DFT results

CuHg2BS4 (I-4), +0.75% uniaxial strain along [100] by r²SCAN → unit-cell edge length c 10.15 Å, volumetric mass density 6.509 g cm⁻³, mean nearest-neighbor separation 2.147 Å, smallest first-neighbour distance of sulfur 1.943 Å, longest center-to-vertex distance in the S coordination polyhedron 1.944 Å, mean transverse strain ε<sub>trans</sub> -0.298 %
rock-salt CaO (Fm-3m), at 12 GPa by r2SCAN+D4 → static dielectric constant ε<sub>0</sub> 11.4; vs experiment: CaO (Fm-3m) at ambient pressure: static permittivity = 11.1 (infrared dielectric response)
wolframite-type ScNbO<sub>4</sub> (P2/c, monoclinic) by PBEsol → frequency of the lowest Γ-point optical mode (negative values denote imaginary frequencies) 136.5 1/cm, κ<sub>l</sub>,avg (300 K) 7.364 W m⁻¹ K⁻¹, Tr(κ<sub>L</sub>)/3 at room temperature with zero isotopic mass variance 7.367 W m⁻¹ K⁻¹
AgCuIn<sub>2</sub>Bi<sub>2</sub> (F222, orthorhombic) by r²SCAN → cell parameter a 5.623 Å, lattice constant b 9.856 Å, unit-cell edge length c 10.23 Å, volumetric mass density 9.591 g cm⁻³, mean nearest-neighbor separation 2.941 Å